First-principles data

compound, symmetry, system, theory, remark, top zone-centre optical mode [cm^-1], measured
InAl2B2N5, R3m, -, PET-OMat-S (machine-learned potential), without LO-TO splitting, 1146, -
galena (lead sulphide), "Fm-3m, #225", +1.5% [001] uniaxial strain, PET-OMat-S (machine-learned potential), without LO-TO splitting, 43, "unstrained PbS (Fm-3m): highest zone-centre phonon 65.04 cm⁻¹ (300 K, zone-centre TO phonon)"
Hg2CdSeTe2, "Imm2, #44", -, Stillinger-Weber (force field), without LO-TO splitting, 228, -
Cd2STe, P3m1, -, optB88-vdW, without LO-TO splitting, 242, -
cubic boron nitride, -, -, DFT (PBE), without LO-TO splitting, 1028, highest zone-centre phonon 1054 cm⁻¹
ZrTiO4 (zirconium titanate), "I-4m2, #119", +1% [110] uniaxial strain, DFT (PBEsol), without LO-TO splitting, 656, "unstrained ZrTiO4 (alloy, Pbcn): highest zone-centre phonon 799 cm⁻¹ (Raman spectroscopy)"
In2S3 (indium sulphide), "R-3m, #166", +1.5% isotropic strain within the (0001) plane, DFT-LDA, without LO-TO splitting, 284, "unstrained In2S3 (beta, I41/amd): highest zone-centre phonon 368 cm⁻¹ (300 K, Raman)"
CdHg4SeTe4, R-3m, -, MACE-MPA-0 (machine-learned potential), without LO-TO splitting, 94, -
moncheite (platinum ditelluride), -, -, rev-vdW-DF2, without LO-TO splitting, 164, -
LiAlHf2O6, P4/mmm, -, SevenNet-0 (machine-learned potential), without LO-TO splitting, 810, -
Pb3Zr2TiO9, "Pm, #6", -, MACE-MPA-0 (machine-learned potential), without LO-TO splitting, 714, -
Zn2SnGeO6, R3, -, MACE-MPA-0+D3(BJ) (machine-learned potential), without LO-TO splitting, 685, -
LaAl4, "I4/mmm, #139", -, DFT (PBEsol), without LO-TO splitting, 380, -
ZrV2N3, "P-3m1, #164", -, PET-OMAD-S (machine-learned potential), without LO-TO splitting, 606, -
ZnSiN2 (zinc silicon nitride), "R-3m, #166", -, PET-OMat-S (machine-learned potential), without LO-TO splitting, 709, -
ScAlN2, P-6m2, -, r2SCAN meta-GGA, without LO-TO splitting, 674, -